| Crystal | Symmetry | System | Method | Remark | Result | experiment |
|---|---|---|---|---|---|---|
| rock-salt vanadium nitride | Fm-3m, cubic | - | OFR2 | - | calculated band gap 0.0 eV | band gap = 0 eV (NaCl type, a metal, no gap) |
| diyttrium carbide electride | R-3m, rhombohedral | - | r²SCAN+D4 | - | lattice constant a 3.611 Å; lattice constant c 18.324 Å | a = 3.617, c = 17.96 Å (anti-CdCl2 type) |
| orthorhombic cesium lead bromide | - | - | BEEF-vdW | - | lattice constant a 8.589 Å; lattice constant b 12.052 Å; lattice constant c 8.346 Å | a = 8.261 Å (powder XRD, on the paper's own axes) |
| spinel cadmium chromite | - | - | PBE+D3 | in its own antiferromagnetic order | magnetic moment 0.0 μB/atom | - |
| scheelite strontium tungstate | - | - | MS2 | - | volume 15 Å³/atom | - |
| zinc-blende ZnS | - | - | revTPSS | without LO-TO splitting | highest zone-center phonon 265 cm-1 | highest zone-centre phonon = 277 cm⁻¹ (Raman scattering at room temperature) |
| 1T-zirconium diselenide | P-3m1, trigonal | - | PBE0 | the highest polar mode's | TO phonon at Γ 260 cm⁻¹ | - |
| samarium phosphate | P2$_{1}$/c, monoclinic | - | HSEsol | 4f levels left out | calculated band gap 7.6 eV | - |
| rock-salt KBr | Fm-3m | on the r2SCAN+rVV10 structure | G0W0@r²SCAN | - | calculated band gap 7.6 eV | band gap = 7.5 eV (rock-salt, approximate) |
| LiGaO2 | Pna21 | - | MS2 | - | volume 11 Å³/atom | volume = 10.75 Å³/atom (diffraction) |
| CaBi$_{2}$ | Cmcm, orthorhombic | - | AM05 | - | formation energy -0.6 eV/atom | - |
| LaAu$_{2}$Ge$_{2}$ | I4/mmm, tetragonal | - | MS2 | - | lattice constant a 4.419 Å; lattice constant c 10.413 Å | a = 4.422, c = 10.45 Å (ThCr2Si2-type tetragonal, 300 K, powder XRD) |